We ran DFT-PBEsol on Rb3As in P63/mmc and found that its elastic constant C44 is 4.08 GPa, its Poisson's ratio (Hill average) is 0.320, its longitudinal speed of sound in a polycrystal is 2.381 km/s, its transverse speed of sound in a polycrystal is 1.226 km/s and its elastic Debye temperature is 117.7 K.
When WAlN2 in P3m1 is calculated with PET-OMAD-S (machine-learned potential), the elastic constant C44 is 73.91 GPa, the Poisson's ratio (Hill average) is 0.335, the longitudinal speed of sound in a polycrystal is 6.471 km/s, the transverse speed of sound in a polycrystal is 3.224 km/s and the elastic Debye temperature is 483.9 K.
We ran DFT-r2SCAN on face-centered cubic Ir and found that its elastic constant C44 is 277.0 GPa, its Drude plasma energy (mean over directions) is 10.79 eV, its resistivity times mean free path, ρλ (mean over directions) is 3.733 10⁻¹⁶ Ω m², its Poisson's ratio (Hill average) is 0.239, its longitudinal speed of sound in a polycrystal is 5.572 km/s and its transverse speed of sound in a polycrystal is 3.263 km/s. Measurements on Ir (Fm-3m) find a C44 of 256 GPa (fcc, 298 K), a Poisson's ratio of 0.26, a longitudinal speed of sound of 5380 m/s (fcc, 293 K) and a transverse speed of sound of 3050 m/s, or 3.05 km/s (fcc). Measurements on Ir (Fm-3m) find a product of resistivity and mean free path of 3.8 10⁻¹⁶ Ω m² (film, 295 K, by Fuchs' model, Fuchs-Sondheimer fit of resistivity against thickness).
When TaTiCo6 in P-6m2 is calculated with DFT-PBEsol, the elastic constant C44 is 114.1 GPa, the Poisson's ratio (Hill average) is 0.292, the longitudinal speed of sound in a polycrystal is 6.279 km/s, the transverse speed of sound in a polycrystal is 3.402 km/s and the elastic Debye temperature is 503.6 K.